formula, symmetry, system, method, remark, result, lab value
2H-VS2, -, "isolated sheet, 2L", PBE+D3(BJ), -, magnetization M 0.30 μ_B/atom, -
B3AlN4, P3m1, -, SevenNet-l3i5 (machine-learned potential), -, cell volume per atom 7.1 Å^3/atom, -
PbCdTe2, R-3m, -, PBE, -, a-axis lattice constant 4.492 Å; cell length c 21.93 Å; density 7.472 g/cm3; ⟨dNN⟩ 3.130 Å; minimum distance between any two atoms 3.085 Å, -
YInGa4Al2N8, Pm, -, revPBE, -, calculated band-gap energy 1.55 eV, -
LaYSb2, R-3m, "(11-20) slab, 4.5 Å thick", PBEsol, -, ionisation energy 4.00 eV, -
BC8 Ge, -, "(110) slab, 9.7 Å layer with hydrogen surface passivation", MACE-MPA-0 (machine-learned potential), -, surface formation energy with respect to the bulk and H2 molecules 0.233 J/m^2, -
W2NbC3, Cm, -, PBEsol, -, DOS within ~0.4 eV of EF 0.373 states/eV per atom, -
Ga4AlN3P2, Cm, "Si substituting for N (next to 3 Al and 1 Ga), 1 in 9", PBEsol, -, DOS within ~0.4 eV of EF 0.104 states/eV per atom, -
Ge2STe, Cm, "(010) surface, 8.1 Å film", HSE03, -, ionisation energy 5.23 eV, -
Ti4Mn2BeOs, P4/mmm, -, LDA, doubtful: it includes the strain energy of another functional's geometry, alloy formation enthalpy from the Fm-3m parent compounds Ti2MnOs and Ti2MnBe 17.00 meV atom⁻¹, -
alpha-Co, P6_3/mmc, -, PBEsol, -, DOS within ~0.4 eV of EF 0.979 states/eV per atom; spin polarization near the Fermi level -46.90 %; maximum local spin moment 1.580 μB, "ordered moment = 1.71 μB (powder, for Co)"
ordered InSe0.5S0.5, R3m, "isolated sheet, 2L", r²SCAN+rVV10, -, calculated smallest direct gap 1.639 eV, -
GaAl5P3As3, P1, "Sb substituting for As (site 2 of 3), 1 in 6", PBE, -, energy of substitution 0.86 eV, -
In2GaP3, Cmc2_1, -, PBEsol, -, E_f -0.27 eV/atom, -
GaNbS2Se2, Pm, "isolated sheet, 1-layer slab", PBE+D3(BJ), -, vacuum work function 5.50 eV, -
tetragonal GeO2, -, "(110) slab, 12.5 Å thick", PBEsol, -, surface energy γ 1.01 J/m^2, -
WSi2, -, "slab cut parallel to the (0001) plane, thickness: approx. 9 Å", HSE06+D3(BJ)-ATM, -, vacuum work function 4.17 eV, -
Sc3TiN4, Pm-3m, "Ga substituting for Ti, 1 in 4", PBE, -, DOS within ~0.4 eV of EF 0.176 states/eV per atom, -
HfSnSi2O8, I-4m2, "Sn_Si^× (site 2 of 2), 36-atom host supercell", PBE, -, average outward breathing displacement of the defect's nearest neighbours 0.227 Å; maximum atomic displacement in the host lattice 0.410 Å, -
ordered In0.5Ga0.5Se, P-3m1, -, PET-OMat-S+D3(BJ) (machine-learned potential), -, compression modulus 30 GPa, -
InScO3, C2/m, "(100) slab, 23.0 Å thick", LDA, doubtful: it includes the strain energy of another functional's geometry, surface energy γ 1.22 J/m^2, -
In2Ga2TeSe3, -, isolated sheet, r2SCAN, doubtful, ionisation energy 5.77 eV, -
Tl4Al4P4Sb3As, P3m1, -, PET-MAD-S 1.6 (machine-learned potential), doubtful: the cell and its end members may not have kept one structure, alloy formation enthalpy from the P3m1 parent compounds TlAlPAs and TlAlPSb 5.666 meV atom⁻¹, -
InAlAs2, P3m1, "(11-20) surface, 4.1 Å film", r2SCAN, -, electron affinity (EA) 3.56 eV, -